First-principles data

crystal  space group  system  functional  remark  result  measured
L12 MnZn3  Pm-3m  no spin  PBEsol  doubtful  density of states within about 0.4 eV of the Fermi level 0.922 states/eV per atom  -
alpha-tungsten diphosphide  -  ε_[010] = +3%, uniaxial  PBEsol  -  lattice constant a 8.443 Å; lattice constant b 3.244 Å; lattice constant c 7.397 Å; density 9.242 g/cm³; mean distance to the nearest neighbour 2.385 Å; shortest distance from P to its first shell of neighbours 2.194 Å  WP2 (alpha, monoclinic OsGe2-type, C2/m): a = 8.49, b = 3.162, c = 7.456 Å (single crystal, single-crystal X-ray diffraction, on the paper's own axes); unstrained WP2 (α, C2/m): density 9.3 g/cm³
baddeleyite-type titanium dioxide  P2_1/c, monoclinic  (010) biaxial strain, ε = -1%  PBEsol  -  lattice constant a 4.739 Å; lattice constant b 4.907 Å; lattice constant c 4.955 Å; density 4.675 g/cm³; mean distance to the nearest neighbour 1.925 Å; shortest distance from Ti to its first shell of neighbours 1.886 Å  unstrained TiO2 (akaogiite, P21/c): density 4.72 g/cm³
HfWS4  C2/m, monoclinic  -  rev-vdW-DF2  -  density of states within about 0.2 eV of the Fermi level 0.500 states/eV per atom  -
stishovite (silica)  P4_2/mnm, tetragonal  ε_[100] = -1.5%, uniaxial  HSE06@PBE  -  calculated band gap 7.62 eV  unstrained SiO2 (P42/mnm): optical gap 8.75 eV (single crystal, 290 K, optical absorption threshold)
NdSb  I4/mmm  +1.5% shear strain between [100] and [001]  SevenNet-0 (machine-learned potential)  -  energy relative to the unstrained cell 0.272 meV/atom; shear stress 0.176 GPa  -
In6Sb5N  P31m, trigonal  -  r2SCAN  -  volume 30.9 Å³ per atom  -
Na3VAs2Cl2  Fmm2, orthorhombic  pressure: 0.5 GPa  PBE  -  hole mass (harmonic mean over directions) 0.417 m_e  -
rock-salt cesium chloride  -  +2% (001) biaxial strain, out-of-plane dimension fixed  GLLB-SC  -  calculated band gap 9.26 eV  unstrained CsCl (CsCl type, Pm-3m): band gap 8.3 eV (mostly low-temperature values)
RuCo  R-3m  -  WC  not the ground state  density of states within about 0.2 eV of the Fermi level 1.386 states/eV per atom; mean Fermi velocity 4.045 10⁵ m/s; spin polarisation near the Fermi level -4.93 %; largest spin moment on one atom 0.879 μB  -
trimolybdenum phosphide  I-42m, tetragonal  ε_[100] = -1.6%, uniaxial  PBEsol  -  lattice constant c 4.821 Å; density 9.341 g/cm³; mean distance to the nearest neighbour 2.444 Å; shortest distance from Mo to its first shell of neighbours 2.413 Å; longest distance from Mo to its first shell of neighbours 3.192 Å; mean transverse strain 0.564 %  unstrained Mo3P (I-42m): a = 9.793, c = 4.825 Å (173 K, diffraction); unstrained Mo3P (tetragonal, I-42m): density 9.07 g/cm³
orthorhombic gadolinium scandate  -  -  LAK  -  net moment 1.40 μB per atom  -